Simulation summary

PBEsol run on Fe3CuBi2Sb2Te4 [Pm], 1 + 1 superlattice (remark: not the ground state) finished: average volume per atom = 28.3 Å³ per atom
LAK run on Nb₆TlIn [Pm-3], m/n superlattice, m = 1, n = 1 finished: average volume per atom = 20.0 Å³ per atom
PBEsol run on Au₂Ti [Cmcm] finished: average volume per atom = 16.5 Å³ per atom [lab value: Au2Ti (I4/mmm): volume = 16.74 Å³/atom (diffraction)]
rev-vdW-DF2 run on ZrTaSTe₃ [P3m1] finished: average volume per atom = 26.4 Å³ per atom
r²SCAN run on Ti₂Fe₂Ir₂AlGa [P-4m2], m/n superlattice, m = 1, n = 1 finished: average volume per atom = 13.2 Å³ per atom
HSEsol run on TiMgGa [P6₃/mmc] finished: average volume per atom = 16.5 Å³ per atom
r²SCAN run on Sr₂FeRuO₆ [Fm-3m] finished: average volume per atom = 12.1 Å³ per atom
r²SCAN run on Co₂PtGa₃ [P4/mmm] finished: average volume per atom = 12.6 Å³ per atom
PBEsol run on Rh₅Sn [Cmmm] finished: average volume per atom = 14.4 Å³ per atom
LDA run on Rb₂ZrI₃Br₃ [R3m], m/n superlattice, m = 1, n = 1 finished: average volume per atom = 33.8 Å³ per atom
LDA run on In₂AsP [P4/mmm], m/n superlattice, m = 1, n = 1 finished: average volume per atom = 21.4 Å³ per atom
r²SCAN-L run on WO₃ [P6₃] finished: average volume per atom = 12.1 Å³ per atom [lab value: WO3 (P21/c): volume = 13.22 Å³/atom (diffraction)]
PET-OMat-S (machine-learned potential) run on TaNi₃AlGa [Pmmm], m/n superlattice, m = 2, n = 2 finished: average volume per atom = 12.9 Å³ per atom
MACE-MPA-0+D3(BJ) (machine-learned potential) run on HfTiFe₃As₂ [R3m], m/n superlattice, m = 1, n = 1 finished: average volume per atom = 13.2 Å³ per atom
PET-OMat-S (machine-learned potential) run on Hf2ZnN [Cmcm] finished: average volume per atom = 15.1 Å³ per atom
PBEsol run on Hf4InGa [C2/m] finished: average volume per atom = 20.3 Å³ per atom
r²SCAN run on Rb₂AlGaS₄ [C2], m/n superlattice, m = 1, n = 1 finished: average volume per atom = 31.8 Å³ per atom
Stillinger-Weber (force field) run on Zn₂SSe [I-42d] finished: average volume per atom = 21.5 Å³ per atom
HSE06 run on Ta₃Ru [Cmcm] finished: average volume per atom = 16.7 Å³ per atom
r²SCAN run on FeRuN₄ [P2/m], m/n superlattice, m = 1, n = 1 finished: average volume per atom = 8.3 Å³ per atom
MACE-MPA-0 (machine-learned potential) run on GaP [P4₂/mnm] finished: average volume per atom = 21.9 Å³ per atom [lab value: GaP (F-43m): volume = 20.24 Å³/atom (diffraction)]
HSE06 run on HfZrCu2SnSiP2 [Pmm2], 1 + 1 superlattice finished: average volume per atom = 16.2 Å³ per atom
HSE06 run on Mg₂Zn₂SSe₃ [Fmm2], m/n superlattice, m = 1, n = 1 finished: average volume per atom = 23.8 Å³ per atom
PBEsol run on Ir₂GaGe [Pmc2₁], m/n superlattice, m = 1, n = 1 finished: average volume per atom = 14.8 Å³ per atom